Task: estimate the HSE06@PBE result for Be2C in Fm-3m (-1.5% uniaxial strain along [110]).
Answer: theoretical energy gap 1.8 eV

As measured, Si0.5Ge0.5 (alloy, amorphous) has an optical gap of 1.45 eV (film, hydrogenated a-Si,Ge:H, about 50 at.% Ge, glow discharge, Tauc plot).
Q: What does DFT (PBEsol) give for ordered Si0.5Ge0.5 in #51 (+1.2% [001] uniaxial strain)?
A: The theoretical energy gap is 0.2 eV.

Task: estimate the DFT (PBE) result for Cr2NbMoN4 in #156.
Answer: theoretical energy gap 0.0 eV

Task: estimate the r2SCAN+rVV10 result for Pt2CuAl in #123 (+2.4% [001] uniaxial strain).
Answer: theoretical energy gap 0.0 eV

In experiments on unstrained GaP (zincblende, F-43m), the band gap is 2.27 eV (300 K, indirect).
Q: What does HSE06@PBE give for zinc-blende GaP (+0.8% (001) biaxial strain)?
A: The theoretical energy gap is 2.2 eV.

Task: estimate the BLYP result for a sheet of WMoSe4.
Answer: theoretical energy gap 1.6 eV

Task: estimate the rev-vdW-DF2 result for BiFeO3 in #99 ((001) biaxial strain, ε∥ = +1.6%, ε⊥ = 0).
Answer: theoretical energy gap 0.6 eV

Task: estimate the HSE06@PBE result for Pb2GaSbO6 in #123 (+2.25% [110] uniaxial strain).
Answer: theoretical energy gap 1.7 eV

Task: estimate the GW (G₀W₀@PBEsol) result for GeSi2 in #12.
Answer: theoretical energy gap 1.0 eV

Q: What does WC give for W3GeV5 in #42?
A: The theoretical energy gap is 0.0 eV.

Q: What does WC give for TiMoS3 in #11 ((001) biaxial strain, ε∥ = -2.25%, ε⊥ = 0)?
A: The theoretical energy gap is 0.0 eV.

Experiment gives Y2O3 (bixbyite, Ia-3) a band gap of 5.5 eV.
Task: estimate the DFT (PBEsol) result for A-type Y2O3 in #164.
Answer: theoretical energy gap 4.2 eV

Q: What does DFT (PBEsol) give for LaLuAl2O6 in P4/mmm?
A: The theoretical energy gap is 3.2 eV.

Q: What does DFT (PBE) give for ordered W0.5Mo0.5N in #12 (+2.4% [010] uniaxial strain)?
A: The theoretical energy gap is 0.0 eV.

Task: estimate the DFT (PBE) result for Mn2AlC2 in Cmmm (on the lattice of Mn2AlB2).
Answer: theoretical energy gap 0.0 eV

Q: What does PW91 give for NiCdTi2O6 in R3?
A: The theoretical energy gap is 1.3 eV.

Q: What does DFT (PBEsol) give for ordered Ge1.5Si1.5N4 in #174 ((0001) biaxial strain, ε∥ = -3%, ε⊥ = 0)?
A: The theoretical energy gap is 3.6 eV.

Q: What does r2SCAN+D3(BJ) give for As2STe2 in #8 (fixed Sb2STe2 cell)?
A: The theoretical energy gap is 0.3 eV.

Q: What does LAK give for MoTa3O8 in #8 (P = 6 GPa)?
A: The theoretical energy gap is 0.0 eV.

Q: What does PBE0@PBE give for GeSi5N8 in Pm (+1.12% shear strain between [001] and [010])?
A: The theoretical energy gap is 6.2 eV.

Task: estimate the GW (G₀W₀@PBE) result for CaMg2AsBi in #156.
Answer: theoretical energy gap 1.2 eV

Q: What does HSE06@PBE give for BaSrHf2O6 in Imm2 (+3.38% shear strain between [100] and [010])?
A: The theoretical energy gap is 5.5 eV.

Experimentally, unstrained CaSi2 (3-layer polytype, R-3m) has a band gap of 0 eV (metallic, no gap).
Q: What does r2SCAN meta-GGA give for hR3-CaSi2 (+2.4% (0001) biaxial strain)?
A: The theoretical energy gap is 0.0 eV.

Q: What does DFT (PBEsol) give for SnHfSiO6 in #3 (+3% [010] uniaxial strain)?
A: The theoretical energy gap is 3.5 eV.